First-principles data

Q: What does HSE give for Tl2Hg3Te4 (space group C2/c)?
A: The unit-cell parameter a is 13.171 angstrom, the b-axis length is 7.358 angstrom, the c is 14.456 angstrom and the angle between the a and c axes is 116.43 deg.

When C (Fd-3m) is measured, the volume is 5.67 Å³/atom (323 K, diffraction).
Q: What does r2SCAN+D4 give for cubic diamond (C)?
A: The cell volume per atom is 6 Å³ per atom.

In the lab, Ga2O3 (C2/m) shows a static permittivity of 10 (β, monoclinic).
Q: What does r2SCAN+D4 give for β-Ga2O3?
A: The static εr is 11.

Experimentally, MgAg (Pm-3m) has a C11 of 83.8 GPa (single crystal, 300 K, ultrasonic pulse-echo) and a C12 of 56 GPa (B2, single crystal, 298 K).
Q: What does BLYP give for B2 MgAg (space group Pm-3m)?
A: The shear modulus (isotropic average) is 23.4 GPa, the isotropic Young's modulus is 61.7 GPa, the ν_iso is 0.319, the elastic constant C11 is 72.3 GPa, the elastic constant C12 is 49.2 GPa and the elastic constant C13 is 49.2 GPa.